Q: What does vdW-DF2 give for an aluminum dopant on a germanium site (Al_Ge) in Sr2ZrGeO6 in Fm-3m (1 in 4)?
A: The substitution energy is -2.86 eV.

Q: What does OFR2 give for Ti4Al5 in I4/mmm?
A: The density of states within about 0.2 eV of the Fermi level is 0.792 states/eV per atom.

Q: What does HLE17 give for KAg3Cl5F in Amm2?
A: The density of states within about 0.4 eV of the Fermi level is 0.439 states/eV per atom.

Q: What does LDA give for PtPdNi2Si3Ge in Pm (remark: doubtful: it includes the strain energy of another functional's geometry)?
A: The energy of formation is -0.57 eV/atom.

Task: estimate the HSE06 result for YPtCuGa2 in P4/nmm.
Answer: density of states within about 0.4 eV of the Fermi level 0.430 states/eV per atom

Q: What does r2SCAN+rVV10 give for a neutral Mo-on-Te antisite in NbMoSe2Te2 in P-6m2 (24-atom cell, from the pure elements)?
A: The defect formation energy is 3.73 eV.

Q: What does PET-OMat-S (machine-learned potential) give for Au12Ge in Im-3?
A: The bulk modulus is 122 GPa.

Task: estimate the vdW-DF-C09 result for the (10-11) face of Hf2CN4 in P-3m1 (8.5 Å film).
Answer: electron affinity 2.91 eV

Q: What does HSE06 give for a gallium dopant on an aluminum site (Ga_Al) (site 2 of 3) in FeAl6 in Cmcm (1 in 24)?
A: The substitution energy is 0.17 eV.

Task: estimate the r2SCAN result for a tantalum dopant on a niobium site (Ta_Nb) in Ca2LaNbO6 in Pc (1 in 4).
Answer: lattice constant a 5.658 Å, lattice constant b 5.902 Å, lattice constant c 9.925 Å, mean distance from the doped site to its 6 nearest neighbours 1.997 Å and change in volume per atom -0.007 %

Q: What does r2SCAN give for Ca3MgS3O in Amm2?
A: The mean distance from S to its 6 nearest neighbours is 2.795 Å.

Task: estimate the HSE06 result for the (11-20) face of HgAlSCl in P3m1 (5.4 Å film).
Answer: surface energy 0.13 J/m2

Q: What does r2SCAN give for a neutral vacancy on the carbon sublattice (V_C) in Sc8C2O in C2/m (33-atom cell)?
A: The mean outward shift of the defect site's first shell of neighbours is 0.085 Å and the largest shift of a host atom is 0.122 Å.

Task: estimate the r2SCAN+rVV10+SOC result for a neutral vacancy on the carbon sublattice (V_C) (site 4 of 5) in Ti3TaWC5 in R3m (40-atom cell).
Answer: density of states within about 0.4 eV of the Fermi level 0.270 states/eV per atom

Q: What does r2SCAN give for Ta2NbW13 in Amm2?
A: The volume is 16.3 Å³/atom.

Experimentally, CuI (F-43m) has an ionisation energy of 5.2 eV.
Q: What does r2SCAN+D3(BJ) give for a nanosheet of beta-CuI in P-3m1 (2 layers)?
A: The ionization energy is 4.90 eV.

Q: What does PBEsol give for a neutral Pd vacancy in a sheet of PdSeO3 (40-atom cell)?
A: The net spin moment of the cell is 0.000 μB and the largest spin moment on one atom is 0.000 μB.

Q: What does HSE06 give for La3LuO6 in R-3?
A: The lattice constant a is 10.08 Å and the lattice constant c is 11.69 Å.

Task: estimate the HSE06+D3(BJ) result for In2TeSe in P3m1.
Answer: calculated widest gap near the Fermi level 0.863 eV and calculated gap between filled and empty levels 0.863 eV

Q: What does PBEsol give for a titanium dopant on a hafnium site (Ti_Hf) in MgHfZrPd in P4mm (1 in 8)?
A: The density of states within about 0.4 eV of the Fermi level is 0.604 states/eV per atom.

Task: estimate the PET-OMat-S (machine-learned potential) result for a neutral vacancy on the iron sublattice (V_Fe) (site 2 of 4) in MgTa3Fe8 in P3m1 (36-atom cell, from the pure elements).
Answer: defect formation energy 2.15 eV

In the lab, Ni3V2O8 (Cmce) shows a band gap of 2.35 eV (Kagome staircase, commensurate antiferromagnetic state, single crystal, 1.6 K, optical absorption).
Task: estimate the PBEsol result for Ni3V2O8 in Cmce.
Answer: calculated widest gap near the Fermi level 0.427 eV and calculated gap between filled and empty levels 0.427 eV

Task: estimate the PET-OMat-S (machine-learned potential) result for the (001) surface of Ni4Au3 in I4/mmm (12.1 Å film).
Answer: surface energy 0.83 J/m2

Q: What does LDA give for the (100) face of Na3Tl2Br5 in C2/m (18.9 Å film)?
A: The ionization energy is 6.34 eV.

Q: What does PET-MAD-S 1.6 (machine-learned potential) give for Ba6Mg2In in Fmmm (remark: without LO-TO splitting)?
A: The top optical phonon is 153 cm-1.

Q: What does HISS+SOC give for a tantalum dopant on a niobium site (Ta_Nb) in TiNbAl2 in P4/mmm (1 in 8)?
A: The density of states within about 0.4 eV of the Fermi level is 0.403 states/eV per atom.

Task: estimate the r2SCAN result for a neutral lithium self-interstitial (Li_i) in Li2AgBiCl6 in R3 (30-atom cell, from the pure elements).
Answer: defect formation energy -1.09 eV

Task: estimate the LDA result for RuPb8 in P-62m.
Answer: density of states within about 0.4 eV of the Fermi level 0.563 states/eV per atom

Task: estimate the PBEsol result for La6GaSb2 in P-62m.
Answer: elastic constant C33 73.14 GPa, elastic constant C44 24.53 GPa, Poisson's ratio (Hill average) 0.328, longitudinal speed of sound in a polycrystal 3.412 km/s, transverse speed of sound in a polycrystal 1.725 km/s and elastic Debye temperature 184.3 K

Task: estimate the optB88-vdW result for a neutral vacancy on the selenium sublattice (V_Se) (site 1 of 9) in ordered PtS0.2Se1.8 in P3m1 (45-atom cell, from the pure elements) (remark: doubtful: it includes the strain energy of another functional's geometry).
Answer: defect formation energy 1.59 eV

Task: estimate the r2SCAN result for Pd substituting for Cu in stannite Cu2HgSnSe4 in I-42m (1 in 8).
Answer: lattice constant a 5.856 Å, lattice constant c 11.61 Å, mean distance from the doped site to its 4 nearest neighbours 2.493 Å and change in volume per atom 0.764 %

Q: What does r2SCAN give for a neutral platinum antisite on the nickel site (Pt_Ni) in Pt3NiCuAl3 in R3 (32-atom cell)?
A: The mean outward shift of the defect site's first shell of neighbours is 0.043 Å and the largest shift of a host atom is 0.088 Å.